{"compound": "InGa2PAs2", "space_group": "P3m1", "system": "(11-20) surface, 8.2 Å film", "method": "DFT (PBE)", "average nearest-neighbour interatomic distance [Å]": 2.460, "film thickness (nucleus to nucleus) [Å]": 7.185, "minimum distance between any two atoms [Å]": 2.366}
{"compound": "B2 CoFe(110)", "system": "slab thickness = 9.9 Å", "method": "DFT (PBEsol)", "WF [eV]": 5.0}
{"compound": "Zr2NC(11-20)", "space_group": "R-3m", "system": "slab thickness = 6.5 Å", "method": "DFT (PBEsol)", "specific surface energy [J/m2]": 3.2}
{"compound": "CdGeN2(11-20)", "space_group": "P3m1", "system": "slab thickness = 9.9 Å", "method": "DFT (PBEsol)", "electron affinity [eV]": 4.9}
{"compound": "LiSbS2", "space_group": "C2/c", "method": "DFT (PBEsol)", "mean atomic volume [Å³ per atom]": 20}
{"compound": "TiW3(010)", "space_group": "Cmmm", "system": "slab thickness = 9.0 Å", "method": "DFT (PBE)", "calculated VBM–CBM gap [eV]": 0.0}
{"compound": "orthorhombic TiNiSi(001)", "system": "slab thickness = 14.1 Å", "method": "DFT (PBE)", "specific surface energy [J/m2]": 2.6}
{"compound": "K4AgAuP2", "space_group": "C2/m", "method": "DFT (PBEsol)", "calculated VBM–CBM gap [eV]": 1.0}
{"compound": "Sn2SbGaTe5", "space_group": "P3m1", "method": "r²SCAN+rVV10", "N(E) within ~0.4 eV of E_F [states/eV per atom]": 0.372}
{"compound": "HfTiN", "space_group": "Cmmm", "system": "(010) surface, 3.7 Å film", "method": "r2SCAN meta-GGA", "N(E) within ~0.2 eV of E_F [states/eV per atom]": 0.976}
{"compound": "Hg2Zn2Se2TeS", "space_group": "R3m", "method": "DFT-LDA", "remark": "doubtful: the k-mesh, or the interpolation on it, may be too coarse", "Voigt–Reuss–Hill shear modulus [GPa]": 11.19, "aggregate Young's modulus Y (VRH) [GPa]": 31.82, "single-crystal elastic constant C11 [GPa]": 83.03, "single-crystal elastic constant C12 [GPa]": 64.95, "Poisson's ratio ν_H in the Hill approximation": 0.421, "isotropic aggregate V_P [km s⁻¹]": 3.420}
{"compound": "YNi5", "space_group": "P6/mmm", "observed": "volume 13.58 Å³/atom (diffraction)", "method": "rSCAN", "mean atomic volume [Å³ per atom]": 13}
{"compound": "dhcp Au(0001)", "system": "slab thickness = 16.7 Å", "observed": "Au (fcc, Fm-3m): mean surface energy 1.4 J/m²", "method": "DFT (PBE)", "specific surface energy [J/m2]": 0.7}
{"compound": "K2SeBr3Cl3", "space_group": "R-3m", "method": "r²SCAN+D3(BJ)", "lattice parameter along the a axis [Å]": 7.165, "c-axis length [Å]": 34.89, "crystallographic density D_x [g cm⁻³]": 3.232, "average nearest-neighbour interatomic distance [Å]": 2.681, "mean separation ⟨d⟩ between potassium and its 9 closest neighbors [Å]": 3.520}
{"compound": "Si5C3Ge2", "space_group": "Cm", "system": "neutral Si-on-C antisite (site 1 of 3), 30-atom cell", "method": "DFT (PBEsol)", "N(E) within ~0.4 eV of E_F [states/eV per atom]": 0.130}
{"compound": "HfTiZrNbO8", "space_group": "P2", "method": "DFT (PBE)", "calculated VBM–CBM gap [eV]": 0.0}
{"compound": "Y2ScGaN4(11-20)", "space_group": "R3m", "system": "slab thickness = 8.2 Å", "method": "DFT (PBE)", "electron affinity [eV]": 2.4}
{"compound": "PaBr4(101)", "space_group": "I41/amd", "system": "slab thickness = 11.8 Å", "method": "DFT (PBEsol)", "remark": "doubtful: the cells may differ in a second way, such as a distortion that only some of them made, so their differences needn't come from the stated change", "WF [eV]": 4.7}
{"compound": "Y2ScAlO6", "space_group": "P-6m2", "method": "MACE-MPA-0 (machine-learned potential)", "remark": "without LO-TO splitting", "highest-frequency Γ mode without LO–TO splitting [cm^-1]": 812}
{"compound": "BiSbScFeO6", "space_group": "R3", "method": "SCAN", "calculated VBM–CBM gap [eV]": 1.7}
{"compound": "HgCd2S2Se(11-20)", "space_group": "P3m1", "system": "slab thickness = 8.5 Å", "method": "DFT (PBE)", "VBM depth below vacuum [eV]": 5.8}
{"compound": "InGaO3", "space_group": "R3c", "method": "DFT (PBEsol)", "single-crystal elastic constant C44 [GPa]": 66.13, "Poisson's ratio ν_H in the Hill approximation": 0.312, "isotropic aggregate V_P [km s⁻¹]": 6.288, "S-wave velocity of the polycrystalline material [km s⁻¹]": 3.285, "Debye temperature derived from elastic moduli [K]": 491.6}
{"compound": "In2AsN", "space_group": "P-4m2", "method": "PET-MAD-S 1.6 (machine-learned potential)", "alloy formation enthalpy from the F-43m parent compounds InN and InAs [meV per atom]": 189.4}
{"compound": "Sn2Si3Ge5", "space_group": "I-4m2", "system": "B substitutional on Si (site 2 of 2), substituted fraction x = 1/9", "method": "DFT (PBEsol)", "substitutional energy [eV]": 1.0}